First-principles data

| formula | symmetry | case | theory | remark | result | measured |
|---|---|---|---|---|---|---|
| rhombohedral In2NAs | R3m, #160 | +1.5% isotropic strain within the (11-20) plane | PBE | - | computed electronic band gap 0.00 eV | - |
| monoclinic PtNi3Ti2Si2 | Pm, #6 | - | PBEsol | - | N(E) within ~0.2 eV of E_F 0.460 states/eV per atom | - |
| cubic InPb3 | Fm-3m, #225 | - | PET-OMat-S (machine-learned potential) | - | lowest ω_opt(Γ) (< 0 if imaginary) 43.99 cm^-1 | - |
| VMo3 | Cmmm | - | PBE | - | N(E) within ~0.2 eV of E_F 0.554 states/eV per atom; mean magnitude of the group velocity on the Fermi surface 6.003 10⁵ m/s | - |
| monoclinic Fe3CoMn3 | Cm, #8 | +1% isotropic strain within the (100) plane | MACE-MPA-0 (machine-learned potential) | - | V/N 10.8 Å^3/atom | - |
| rhombohedral GaBAsSb | R3m, #160 | - | PET-OMat-S (machine-learned potential) | - | V/N 20.5 Å^3/atom | - |
| hexagonal Ba5Bi3 | P63/mcm, #193 | under uniaxial strain of +2% in the [1-100] direction, other dimensions fixed | PBEsol | doubtful | N(E) within ~0.4 eV of E_F 0.455 states/eV per atom | - |
| orthorhombic Ag3Ni3Sn2 | Pmm2, #25 | - | PBE | - | density 9.494 g/cc; average nearest-neighbor distance 2.746 Å; a 4.506 Å; unit-cell edge length b 5.781 Å; c-axis lattice parameter 4.949 Å; Ni-site bond length averaged over the 12 nearest neighbours 2.825 Å | - |
| tetragonal ordered Ba0.5Ca0.5WO4 | I-4, #82 | -1% isotropic strain within the (001) plane | PET-OMAD-S (machine-learned potential) | - | strain energy E_s 1.201 meV per atom; average in-plane stress (tensile positive) -1.332 GPa | - |
| TiPt3Si3Ge | Pm | +1% uniaxial strain along [010] | MACE-MPA-0 (machine-learned potential) | - | V/N 15.7 Å^3/atom | - |
| trigonal WZrSSe3 | P3m1, #156 | - | GFN1-xTB (tight binding) | doubtful: it relaxed to a cell whose proportions differ from the given one's by over 8% | computed electronic band gap 0.06 eV | - |
| trigonal Sn3Se2Te | P-3m1, #164 | - | SevenNet-0 (machine-learned potential) | - | lowest ω_opt(Γ) (< 0 if imaginary) -43.84 cm^-1 | - |
| trigonal WSiC2 | P3m1, #156 | - | PBE | - | formation enthalpy 0.20 eV/atom | - |
| CdHgSTe | R3m | - | PBE | - | a 4.467 Å; c-axis lattice parameter 21.87 Å; density 6.231 g/cc; average nearest-neighbor distance 2.651 Å | - |
| ScIn2GaO6 | R3 | - | PBE | - | V/N 12.1 Å^3/atom | - |
| tetragonal YInF6 | P4/mmm, #123 | +1.5% isotropic strain within the (110) plane | PBEsol | - | V/N 19.4 Å^3/atom | - |
| monoclinic BaB2S4 | Cc, #9 | - | RPBE | - | conduction-band effective mass 1.23 m0 | - |
| cubic Sn3PbS4 | Pm-3m, #221 | - | PBEsol | - | V/N 24.2 Å^3/atom | - |
| hexagonal SnC | P63mc, #186 | under 8 GPa pressure | r2SCAN | - | V/N 15.3 Å^3/atom | - |
| trigonal ordered In0.5Ga0.5P0.5Sb0.5 | P3m1, #156 | - | MACE-MPA-0 (machine-learned potential) | - | formation enthalpy -0.10 eV/atom | - |
| tetragonal TiCo2Pd | P4mm, #99 | - | PBE | - | N(E) within ~0.2 eV of E_F 1.153 states/eV per atom; mean magnitude of the group velocity on the Fermi surface 2.090 10⁵ m/s; spin polarization P close to the Fermi level -25.11 %; largest single-site spin moment (m_max) 1.845 μ_B | - |
| In8P7As | Cm | - | PET-MAD-S 1.6 (machine-learned potential) | without LO-TO splitting | maximum zone-center phonon frequency (no LO-TO splitting) 326 cm^-1 | - |
| wurtzite CuCl | - | +1% isotropic strain within the (0001) plane | PW91 | - | strain energy E_s 0.733 meV per atom; average in-plane stress (tensile positive) 0.594 GPa | - |
| NiAs-type CrSb | P63/mmc, #194 | +1.2% isotropic strain within the (10-10) plane | SCAN | - | magnetization M 1.52 μB per atom | - |
| tetragonal ordered Zn2Sn0.5Si0.5O4 | I-4, #82 | - | MACE-MPA-0 (machine-learned potential) | - | lowest ω_opt(Γ) (< 0 if imaginary) 79.67 cm^-1 | - |
| monoclinic CoAg2Cu | P2/m, #10 | - | MACE-MPA-0 (machine-learned potential) | - | bulk modulus B_0 116 GPa | - |
| orthorhombic PbSi3CGe3 | Pmm2, #25 | - | PBEsol | - | formation enthalpy 0.32 eV/atom | - |
| monoclinic ordered Sn0.5Si0.5O2 | P2, #3 | under 6 GPa pressure | r2SCAN | - | computed smallest valence-to-conduction band gap at the same k-point 3.052 eV | - |
| cubic Te | Pm-3m, #221 | - | PBE+D3(BJ) | - | N(E) within ~0.4 eV of E_F 0.573 states/eV per atom; ΔE relative to P3121 21.52 meV per atom | - |
| monoclinic ordered W0.75Mo0.25S1.5Te0.5 | Pm, #6 | - | optB88-vdW | doubtful: it includes the strain energy of another functional's geometry | formation enthalpy -0.76 eV/atom | - |
| rock-salt InN | Fm-3m, #225 | lattice fixed to that of HfN | rSCAN | - | computed smallest valence-to-conduction band gap at the same k-point 2.101 eV | unstrained InN (P63mc): band gap 0.7 eV (photoluminescence) |
| monoclinic ordered Sc0.5In0.125Al0.375N | C2/m, #12 | uniaxial strain ε = -0.5% along [100] | PBE | - | V/N 10.6 Å^3/atom | - |